Within PBEsol, trigonal Ba₆NiMn in P3̄1c (remark: not the ground state; without LO-TO splitting) is found to have a highest zone-center phonon of 118 cm-1. Within PET-MAD-S 1.6 (machine-learned potential), monoclinic CsPH in C2/m (remark: without LO-TO splitting) is found to have a highest zone-center phonon of 2231 cm-1. tetragonal MgNi₂Al in P4/mmm was studied in HSE06 (remark: without LO-TO splitting), where its highest zone-center phonon equals 319 cm-1. Within PET-OMat-S (machine-learned potential), orthorhombic WCrNi in Imma (remark: without LO-TO splitting) is found to have a highest zone-center phonon of 402 cm-1. Within SevenNet-l3i5 (machine-learned potential), monoclinic Ti₄Co₂AgIn₄ in P2/m (remark: without LO-TO splitting) is found to have a highest zone-center phonon of 256 cm-1. tetragonal TiMnPd₆ in P4/mmm was studied in PET-OMat-S (machine-learned potential) (remark: without LO-TO splitting), where its highest zone-center phonon equals 207 cm-1. Within MACE-MPA-0 (machine-learned potential), orthorhombic In₄S₂SeTe₃ in Imm2 (remark: without LO-TO splitting) is found to have a highest zone-center phonon of 206 cm-1. monoclinic BaZnIn in C2/m was studied in PET-OMAD-S (machine-learned potential) (remark: without LO-TO splitting), where its highest zone-center phonon equals 138 cm-1. Within PET-OMAD-S (machine-learned potential), cubic Sr₂GePtO₆ in Fm3̄m (remark: without LO-TO splitting) is found to have a highest zone-center phonon of 799 cm-1. trigonal CoAgCu₂Al₆ in P3m1 was studied in EAM (force field) (remark: without LO-TO splitting), where its highest zone-center phonon equals 312 cm-1. rhombohedral Pb₂HgSnTe₄ in R3m was studied in PET-OMAD-S (machine-learned potential) (remark: without LO-TO splitting), where its highest zone-center phonon equals 125 cm-1. Within PBEsol, tetragonal BaCd₄GeSi₂ in P4/mmm (remark: without LO-TO splitting) is found to have a highest zone-center phonon of 377 cm-1. Within MEAM (force field), tetragonal Co₃Ni₂ in P4/mmm (remark: without LO-TO splitting) is found to have a highest zone-center phonon of 305 cm-1. Within PET-OMat-S (machine-learned potential), cubic WCo₇ in Fm3̄m (remark: without LO-TO splitting) is found to have a highest zone-center phonon of 270 cm-1. Within HSE06+D3, tetragonal carbon disulfide in P4₂/mnm (remark: without LO-TO splitting) is found to have a highest zone-center phonon of 1553 cm-1. As measured, CS2 (Cmce) has a highest zone-centre phonon of 1530 cm⁻¹ (ATR infrared). Within PET-OMat-S (machine-learned potential), orthorhombic Ta₃Ga₄ in Immm (remark: without LO-TO splitting) is found to have a highest zone-center phonon of 252 cm-1. Ni4Zn3 in I4/mmm was studied in PET-OMat-S (machine-learned potential) (remark: without LO-TO splitting), where its highest zone-center phonon equals 265 cm-1. Within r2SCAN+D3(BJ), monoclinic C₈H₇NO₂ in P2₁ (P = 0.5 GPa) (remark: without LO-TO splitting) is found to have a highest zone-center phonon of 3415 cm-1. Hf4TiN4 in I4/m was studied in MACE-MPA-0 (machine-learned potential) (remark: without LO-TO splitting), where its highest zone-center phonon equals 523 cm-1. Within PBEsol, orthorhombic Cu₂Au₃Ge in Cmmm (remark: without LO-TO splitting) is found to have a highest zone-center phonon of 168 cm-1. Zn7S5SeTe in R3m was studied in PET-MAD-S 1.6 (machine-learned potential) (remark: without LO-TO splitting), where its highest zone-center phonon equals 343 cm-1. Within PBEsol, hexagonal NbNi₇ in P6̄m2 (remark: without LO-TO splitting) is found to have a highest zone-center phonon of 290 cm-1. SnGeAs2 in I-42d was studied in PET-OMat-S (machine-learned potential) (remark: doubtful: it relaxed to a cell whose proportions differ from the given one's by over 8%; without LO-TO splitting), where its highest zone-center phonon equals 235 cm-1. cubic LaAg₅ in F4̄3m was studied in PET-OMAD-S (machine-learned potential) (remark: without LO-TO splitting), where its highest zone-center phonon equals 232 cm-1. Within PET-OMat-S (machine-learned potential), orthorhombic Bi₅As₄Se in Immm (remark: without LO-TO splitting) is found to have a highest zone-center phonon of 158 cm-1. rhombohedral TaMo₂N₃ in R32 was studied in PBEsol (remark: without LO-TO splitting), where its highest zone-center phonon equals 561 cm-1. tetragonal Nb₇Ti in I4/mmm was studied in PBEsol (remark: without LO-TO splitting), where its highest zone-center phonon equals 228 cm-1. U2OsC2 in I4/mmm was studied in PET-OMat-S (machine-learned potential) (remark: without LO-TO splitting), where its highest zone-center phonon equals 596 cm-1. trigonal Ga₂AlN₂Sb in P3m1 was studied in PET-MAD-S 1.6 (machine-learned potential) (remark: without LO-TO splitting), where its highest zone-center phonon equals 652 cm-1. Within PET-OMAD-S+D3(BJ) (machine-learned potential), triclinic C₈H₁₂N₄ in P1̄ (P = 1 GPa) (remark: without LO-TO splitting) is found to have a highest zone-center phonon of 3084 cm-1. Within SevenNet-l3i5 (machine-learned potential), cubic Rb₃CoH₆ in Fm3̄m (remark: without LO-TO splitting) is found to have a highest zone-center phonon of 1437 cm-1. Within HSE06+D3(BJ), monoclinic C₃H₃IN₂O₃ in P2₁/m (P = 3 GPa) (remark: without LO-TO splitting) is found to have a highest zone-center phonon of 3247 cm-1.